Computed values

CsCuS4 (P212121), Ag substituting for Cu, 12.5% Ag / DD-r²SCANH+SOC / computed largest spacing between adjacent energy levels near the Fermi level 3.610 eV / computed ε(lowest unoccupied) − ε(highest occupied) 3.610 eV
LiAlTe$_2$ (lithium aluminum telluride) (I$\bar{4}$2d), substitutional Co impurity at the Al site (Co$_\text{Al}$), substitution level 1/10 / HSE06 (remark: doubtful: it includes the strain energy of another functional's geometry) / substitutional energy 1.95 eV
Ga4PAs3 (Pm), neutral As-on-P antisite (site 2 of 2), 32-atom cell / SG4 / computed largest spacing between adjacent energy levels near the Fermi level 0.745 eV / computed ε(lowest unoccupied) − ε(highest occupied) 0.745 eV [measured: Ga4PAs3 (alloy, F-43m): band gap = 1.72 eV (film, photoluminescence)]
Ba$_2$Mg$_4$Sn$_3$Sb (P$\bar{4}$m2), substitutional Si impurity at the Sb site (Si$_\text{Sb}$), substitution level 1/4 / r2SCAN / cell length a 4.943 angstrom / length of lattice vector c 11.92 angstrom / mean dopant–neighbour distance over the 4 closest atoms 2.771 angstrom / relative change in volume per atom -1.194 %
(010)-oriented Ca$_2$Bi$_3$ surface (C2/m), t$_{film}$ = 9.0 Å / r2SCAN / mean nearest-neighbour distance 3.188 angstrom / distance between the top and bottom atomic planes of the slab 7.482 angstrom / shortest interatomic distance 3.155 angstrom
ordered Ga$_{0.75}$Al$_{0.25}$P$_{0.5}$As$_{0.5}$ (P$\bar{4}$m2), substitutional Zn impurity at the Al site (Zn$_\text{Al}$), substitution level 1/4 / PBEsol+D3(BJ) (remark: doubtful: it includes the strain energy of another functional's geometry) / substitutional energy 1.37 eV
(010)-oriented VNiSi surface (Pnma), t$_{film}$ = 5.3 Å / PBEsol (remark: doubtful) / surface energy 2.94 J m⁻²
Ag2SiTe3 (Cmc21), (010) surface, 3.8 Å film / HSE12s / electron affinity χ 3.67 eV